Compound & Symmetry & experiment & Functional & Result \\
\hline
K3B6O10Br & R3m & a = 10.125, c = 8.869 Å (296 K, diffraction) & HSE06+D3 & lattice constant a 10.054 Å; lattice constant c 8.777 Å \\
monoclinic B$_2$HfO$_5$ & P2$_1$/c, No. 14 & a = 4.384, b = 6.905, c = 8.973 Å (X-ray diffraction, on the paper's own axes) & r2SCAN0 & lattice constant a 4.365 Å; lattice constant b 6.869 Å; lattice constant c 8.923 Å; cell angle β 90.73 degrees \\
monoclinic B$_3$Ba$_6$S$_{12}$Sb & P2$_1$/c, No. 14 & - & r2SCAN0 & lattice constant a 12.965 Å; lattice constant b 21.185 Å; lattice constant c 8.491 Å; cell angle β 101.91 degrees \\
orthorhombic barium chromium oxide BaCrO$_4$ & Pnma, No. 62 & a = 9.117, b = 5.526, c = 7.335 Å (powder X-ray diffraction at ambient conditions, on the paper's own axes) & r2SCAN+rVV10 & lattice constant a 9.066 Å; lattice constant b 5.469 Å; lattice constant c 7.282 Å \\
brown phase BaCuNd$_2$O$_5$ & - & a = 6.703, c = 5.819 Å & HSE06+D3 & lattice constant a 6.634 Å; lattice constant c 5.766 Å \\
half-Heusler BiErPd & - & a = 6.595 Å (300 K, powder X-ray diffraction) & rev-vdW-DF2 & lattice constant a 6.639 Å \\
chalcocyanite (CuO$_4$S) & - & a = 8.396, b = 6.676, c = 4.827 Å (single crystal, 100 K, single-crystal X-ray diffraction, on the paper's own axes) & HSE06+D3 & lattice constant a 8.364 Å; lattice constant b 6.660 Å; lattice constant c 4.840 Å \\
o-B$_3$Ni$_4$ & - & a = 11.954, b = 2.982, c = 6.568 Å (diffraction, on the paper's own axes) & LAK & lattice constant a 12.014 Å; lattice constant b 2.993 Å; lattice constant c 6.625 Å \\
Al$_5$O$_{12}$Y$_3$ garnet & - & a = 12 Å (cubic) & vdW-DF2 & lattice constant a 12.254 Å \\
β-GaS & P63/mmc & a = 3.585 Å (GaS type) & vdW-DF3-opt2 & lattice constant a 3.604 Å; lattice constant c 15.479 Å \\
α-B$_6$O & - & a = 5.367, c = 12.325 Å & PBE0 & lattice constant a 5.358 Å; lattice constant c 12.260 Å \\
cubic strontium aluminum niobium oxide Sr$_2$AlNbO$_6$ & Fm$\bar{3}$m, No. 225 & a = 7.786 Å (experimental cell edge) & DFT-PBEsol & lattice constant a 7.765 Å \\
YGa & Cmcm & a = 4.302, b = 10.86, c = 4.073 Å (on the paper's own axes) & hybrid DFT (HSE06) & lattice constant a 4.383 Å; lattice constant b 10.763 Å; lattice constant c 4.071 Å \\
fcc H$_2$Y & - & a = 5.205 Å (CaF2 type) & DFT-PBEsol & lattice constant a 5.154 Å \\
full-Heusler Co$_2$GeMn & - & a = 5.743 Å (L2_1 Heusler, bulk) & OFR2 & lattice constant a 5.659 Å \\
tetragonal manganese tantalum oxide Mn$_3$Ta$_2$O$_8$ & I4$_1$/a, No. 88 & a = 11.273 Å (tetragonal anion-deficient fluorite-related, 300 K, powder neutron diffraction) & r2SCANh & lattice constant a 11.228 Å; lattice constant c 9.787 Å \\
trigonal Te & P3$_1$21, No. 152 & a = 4.45 Å (hex) & r2SCAN-L & lattice constant a 4.657 Å; lattice constant c 5.890 Å \\
tongbaite (C$_2$Cr$_3$) & - & a = 5.533, b = 2.829, c = 11.472 Å (diffraction, on the paper's own axes) & r2SCAN-L & lattice constant a 5.477 Å; lattice constant b 2.794 Å; lattice constant c 11.425 Å \\
SiS2-type BeBr$_2$ & - & a = 5.569, b = 10.405, c = 5.543 Å (diffraction, on the paper's own axes) & r2SCAN+rVV10 & lattice constant a 5.492 Å; lattice constant b 10.362 Å; lattice constant c 5.520 Å \\
CuF & F-43m & - & r2SCAN+D4 & lattice constant a 4.763 Å \\
WCl6 & R-3 & a = 6.088, c = 16.68 Å (α) & r2SCAN+rVV10 & lattice constant a 6.054 Å; lattice constant c 16.627 Å \\
spinel-type C$_4$K$_2$N$_4$Zn & - & a = 12.565 Å (spinel) & AM05 & lattice constant a 12.648 Å \\
chalcopyrite ZnSiP2 & I-42d & a = 5.4, c = 10.44 Å & r2SCANh & lattice constant a 5.378 Å; lattice constant c 10.449 Å \\
Tm2S3 & Ia-3 & a = 12.449 Å (θ, Mn2O3 type) & DFT-PBE & lattice constant a 12.544 Å \\